DFT results

| compound | symmetry | case | expt. | functional | result |
|---|---|---|---|---|---|
| MgZnO2 | No. 160 | - | Mg0.5Zn0.5O (alloy): band gap = 4.5 eV (film, metastable solid solution) | GW (G₀W₀@PBE) | calculated bandgap 3.37 eV |
| In3GaSe3S | - | nanosheet, +2.4% biaxial strain in its plane | - | PBE | effective mass of electrons 0.17 m0 |
| HfWTi2O8 | Cm | +1.5% uniaxial strain along [010] | - | LDA | DOS within ~0.4 eV of EF 0.316 states/eV per atom; elastic strain energy 2.654 meV per atom; uniaxial stress σ (positive in tension) 4.897 GPa |
| CoPtNi2Si4 | No. 6 | - | - | r2SCAN | ΔEf -0.54 eV/atom |
| Ga2AlAs3 | No. 156 | - | - | PBE0@PBE | calculated bandgap 2.17 eV |
| KNbO3 | No. 38 | -2% uniaxial strain along [100] | - | HSE06@PBE | calculated direct gap Eg,dir 5.184 eV |
| CeAlGe | No. 109 | -1.5% uniaxial strain along [100] | unstrained CeAlGe (I41md): saturation moment per atom = 0.2667 μB (in a saturating field, along a, 1.8 K, vibrating-sample magnetometry at 140 kOe) | PBEsol | net magnetic moment μ 0.30 μ_B/atom |
| Mg3Y2As4 | No. 215 | - | - | LDA | calculated bandgap 1.23 eV |
| MnCoNi4Al4 | No. 99 | +3% biaxial strain in the (001) plane | - | LDA | DOS within ~0.2 eV of EF 0.554 states/eV per atom; spin polarization around the Fermi energy -0.39 %; maximum atom-resolved spin moment 3.132 Bohr magnetons |
| beta-Si3N4 | No. 176 | at 1.5 GPa | - | PBE | ΔH relative to P31c -0.620 meV per atom |
| In2Os2O7 | No. 227 | on the lattice of Bi2Os2O7 | - | SCAN | DOS within ~0.4 eV of EF 0.264 states/eV per atom; spin polarization around the Fermi energy -81.99 %; maximum atom-resolved spin moment 1.571 Bohr magnetons |
| fluorite-type PtSn2 | - | - | volume = 22.25 Å³/atom (diffraction) | PBE | V/N 23.4 Å3/atom |